Task: estimate the LDA result for MgBiAsO4 (#8) (remark: doubtful: it includes the strain energy of another functional's geometry).
Answer: ΔEf -1.87 eV per atom

Task: estimate the HSE06 result for the calcium tin oxide CaSnO3 (#74) (remark: doubtful: it includes the strain energy of another functional's geometry).
Answer: ΔEf -2.31 eV per atom

Task: estimate the LDA result for Al3BSb4 (#38).
Answer: ΔEf 0.08 eV per atom

Q: What does PBEsol give for hexagonal NbB2?
A: The ΔEf is -0.79 eV per atom.
Experiment gives it a formation enthalpy of -247 kJ/mol, or -0.854 eV/atom (298 K, oxygen bomb calorimetry).